First-principles data

LAK predicts that Al2Br6Ra [R3] (remark: doubtful: it includes the strain energy of another functional's geometry) has a heat of formation of -1.67 eV per atom. optB88-vdW gives HfPt3S8 [P-3m1] ((0001) biaxial strain, ε = +3%) a total energy per atom referenced to zero strain of 21.05 meV atom⁻¹ and an average in-plane stress (tensile positive) of 5.530 GPa. GGA-PBEsol predicts that Br3CdCl3RbSb [P1] (-0.8% [100] uniaxial strain) (remark: without LO-TO splitting) has a maximum zone-center phonon frequency (no LO-TO splitting) of 227 cm⁻¹. HSEsol predicts that AuCsS3 [C2/c] has a lowest q = 0 optical phonon frequency ν_opt (minus sign if imaginary) of 22.54 cm⁻¹. PBEsol+DMFT predicts that MnRu [Pmma] has a computed band gap Eg of 0.00 eV. r²SCAN gives In4LuS8Sc [C2/m] ((010) biaxial strain, ε = -3%) a computed band gap Eg of 0.00 eV. LDA gives alpha-nitrogen [Pa-3] (at p = 3 GPa) (remark: without LO-TO splitting) a maximum zone-center phonon frequency (no LO-TO splitting) of 2410 cm⁻¹. Measurements on N2 (Pa-3) at ambient pressure find a highest zone-centre phonon of 2328 cm⁻¹ (Raman). GGA-PBEsol gives S3Te2Zn5 [C2] (+3% [010] uniaxial strain) an average volume per atom of 22.5 Å3/atom. SevenNet-l3i5 (machine-learned potential) gives Sn3Si2 [Imm2] a lowest q = 0 optical phonon frequency ν_opt (minus sign if imaginary) of 34.43 cm⁻¹. r²SCAN gives monoclinic barium carbonate a shear modulus (VRH average) of 21.28 GPa, a Young's modulus E in the Hill approximation of 55.93 GPa, a ν_VRH of 0.314, a longitudinal wave speed cL in a polycrystal of 4.330 km/s and a transverse acoustic velocity vT in polycrystalline form of 2.253 km/s. MACE-MPA-0 (machine-learned potential) gives CdPd6Pt3Tl2 [C2/m] a Debye temperature derived from elastic moduli of 222.4 K. mBEEF predicts that CNbW [P4/nmm] has a heat of formation of -0.36 eV per atom. LDA gives RbPN2 [I4/mcm] an average volume per atom of 18.5 Å3/atom. LDA predicts that InGa5Sb6 [P3m1] (remark: doubtful: it includes the strain energy of another functional's geometry) has a heat of formation of -0.11 eV per atom. GGA-PBEsol predicts that NiSn4 [I4/mmm] ((001) biaxial strain, ε = -2.4%) has a computed band gap Eg of 0.00 eV. HSE06+D3(BJ) predicts that Hf3S2Se2Te2 [C2/m] has a heat of formation of -1.44 eV per atom.